First-principles data

| Formula | Space group | lab value | Functional | Remark | Result |
|---|---|---|---|---|---|
| K3NpMo2O10 | P-1, triclinic | - | r2SCAN | - | volume 17.7 Å³ per atom |
| SrZn2MnF8 | I-4, tetragonal | - | r2SCAN+U | - | mean Bader charge (Sr) 1.72 e; mean Bader charge (Zn) 1.49 e; mean Bader charge (Mn) 1.70 e; mean Bader charge (F) -0.80 e |
| Sc6Ag5Zn | Immm, orthorhombic | - | r2SCAN | - | mean Bader charge (Sc) 1.53 e; mean Bader charge (Ag) -1.57 e; mean Bader charge (Zn) -1.35 e |
| C12H11N3O3 | P-1 | - | r2SCAN+rVV10 | - | nearest neighbours (H–N) 1.03 Å; nearest neighbours (C–H) 1.08 Å; nearest neighbours (C–N) 1.16 Å; nearest neighbours (C–O) 1.22 Å; nearest neighbours (N–N) 1.30 Å; nearest neighbours (C–C) 1.38 Å |
| FeNi3Al4 | P4/mmm, tetragonal | - | r2SCAN | - | states at the Fermi level per eV per atom of its element (Fe 3d) 0.80; states at the Fermi level per eV per atom of its element (Ni 3d) 0.42; states at the Fermi level per eV per atom of its element (Al 3p) 0.20 |
| CoPdSb4 | P2/m, monoclinic | - | r2SCAN | - | elastic constant (C44) 42.8 GPa; elastic constant (C55) 78.1 GPa; elastic constant (C66) 68.6 GPa; elastic constant (C15) -7.9 GPa; elastic constant (C25) -7.2 GPa; elastic constant (C35) 6.7 GPa |
| La2Pu2O7 | Fd-3m, cubic | - | r2SCAN+U | - | magnetisation 0.54 T |
| Na5CuAs2 | P63/mmc, hexagonal | - | r2SCAN | - | electrons per atom (filled shells, Cu 3d) 9.8; band centre from the valence band top (filled shells, Cu 3d) -2.53 eV; electrons per atom (filled shells, As 4s) 1.7; band centre from the valence band top (filled shells, As 4s) -9.92 eV; electrons per atom (filled shells, As 4p) 4.7; band centre from the valence band top (filled shells, As 4p) -1.63 eV |
| K3Mn2PaSe6 | C2/m, monoclinic | - | r2SCAN+rVV10 | - | hole mass (at 16° from [10−1]) 3.6 m_e; hole mass (along b) 5.6 m_e; hole mass (at 8° from [101]) 13 m_e |
| monoclinic KDyW2O8 | - | - | r2SCAN | 4f levels left out | energy above hull 0.0 meV/atom; density 7.36 g/cm³; formation energy with spin-orbit coupling -2.768 eV/atom |
| YbIr2Si2 | I4/mmm | - | r2SCAN | - | states at the Fermi level 0.62 per eV per atom |
| Ac2MgVO6 | R-3, rhombohedral | - | r2SCAN+U shifted to the HSE06 gap | - | refractive index at long wavelengths 2.13; electronic permittivity 4.55; refractive index at 589 nm 2.22; birefringence at long wavelengths 0.010; birefringence at 589 nm 0.032; Abbe number 10 |
| TaSbO4 | P-1 | TaSbO4 (Pna21): band gap = 3.7 eV (powder, diffuse reflectance) | r2SCAN | - | r2SCAN gap without the coupling 3.03 eV |
| TlSc2F7 | Cmmm, orthorhombic | - | r2SCAN | - | energy above hull 0.0 meV/atom; cohesive energy 5.45 eV/atom; density 4.95 g/cm³; formation energy with spin-orbit coupling -3.800 eV/atom |
| Ca2AuSi2 | C2/m, monoclinic | - | r2SCAN | - | elastic constant (C46) 9.5 GPa |
| MnF5 | Pnma | - | r2SCAN+U+rVV10 | - | electron mass (along b) 3.0 m_e; electron mass (along a) 3.4 m_e |